Calculations on SnO(SO₄) [No. 52] with HSE06 yield a calculated E_gap of 4.7 eV.

Calculations on Gd₁₂Al₁₆Hf₃O₄₈ [No. 148] with HSE06 yield a calculated E_gap of 5.5 eV.

Calculations on HfV2O6 [C2/m] with HSE06 yield a calculated E_gap of 3.0 eV.

Calculations on Bi6RhThO8(NO3)8 [Cm] with HSE06 yield a calculated E_gap of 3.3 eV.

Calculations on Ca₆Ni₈Cu₈Si₇H [No. 225] with r²SCAN yield a calculated E_gap of 0.0 eV.

With HSE06, we obtain for Sr₂Pt(OH)₂S₂ [No. 12] a calculated E_gap of 2.4 eV.

With r²SCAN, we obtain for CoIr₄ [No. 194] a calculated E_gap of 0.0 eV.

When Ti2GeC (P63/mmc) is measured, the band gap is 0 eV (a metal, no gap). Calculations on Ti₂GeC MAX phase [No. 194] with r²SCAN yield a calculated E_gap of 0.0 eV.

With HSE06, we obtain for J-phase Y₄Si₂O₇N₂ a calculated E_gap of 5.1 eV.

With HSE06, we obtain for Sr₃(BO₃)₂ (strontium orthoborate) [No. 167] a calculated E_gap of 6.3 eV.

With PBEsol, we obtain for Ca₃La₂Co₆ [No. 166] a calculated E_gap of 0.0 eV.

With r2SCAN+U, we obtain for NiTe2O5 [C2/c] a calculated E_gap of 3.3 eV.

Calculations on Cs16Ag7Bi8InBr48 [R3] with HSEsol yield a calculated E_gap of 2.3 eV.

Calculations on Ba₃SnGe₃Se [No. 62] with r²SCAN yield a calculated E_gap of 1.1 eV.

Calculations on Ca₂OTe [No. 129] with HSE06 yield a calculated E_gap of 2.8 eV.

Calculations on Cd₁₂Zn₄OTe₁₅ [No. 160] with HSEsol yield a calculated E_gap of 1.1 eV.

With HSE06, we obtain for BaZrAs₂ [No. 166] a calculated E_gap of 0.0 eV.

Calculations on spinel Y2CdS4 [Fd-3m] (start: r²SCAN) with GW (G0W0@r2SCAN) yield a calculated E_gap of 2.7 eV.

With r2SCAN+rVV10, we obtain for TlF₃·H₂O [No. 8] a calculated E_gap of 2.7 eV.

With r2SCAN+rVV10, we obtain for Dy₆PtCl₁₀ [No. 2] (remark: 4f levels left out) a calculated E_gap of 0.7 eV.

Calculations on Nb₆O₁₃ [No. 12] with r²SCAN yield a calculated E_gap of 0.0 eV.

With HSE06, we obtain for Ge4Te3Se4 [P-1] a calculated E_gap of 0.6 eV.

With HSE06 with spin-orbit coupling, we obtain for MgSi2C2 [R-3m] a calculated E_gap of 0.9 eV.

With HSE06, we obtain for delta-yttrium disilicate [No. 62] a calculated E_gap of 7.0 eV.

Calculations on K₂ZnZrSe₃S [No. 8] with DD-r2SCANH with spin-orbit coupling yield a calculated E_gap of 1.7 eV.

Calculations on La6TcO12 [R-3] with r²SCAN yield a calculated E_gap of 0.3 eV.

Calculations on MgAl₂Si₁₀O₂₄ [No. 1] with r²SCAN yield a calculated E_gap of 5.0 eV.

Calculations on Rb2MoS4 [Pnma] with HSE06 yield a calculated E_gap of 2.3 eV.

With HSE06, we obtain for ordered Mg₀.₇₅Zn₀.₂₅O [No. 217] a calculated E_gap of 5.3 eV.

Calculations on Zr₃SnO₈ [No. 215] with HSE06 yield a calculated E_gap of 5.8 eV.

Calculations on LaP₃O₉ (lanthanum metaphosphate) [No. 20] with HSE06 yield a calculated E_gap of 7.5 eV.

With r²SCAN, we obtain for Co₅Ni₂Sn₆Sb [No. 191] a calculated E_gap of 0.0 eV.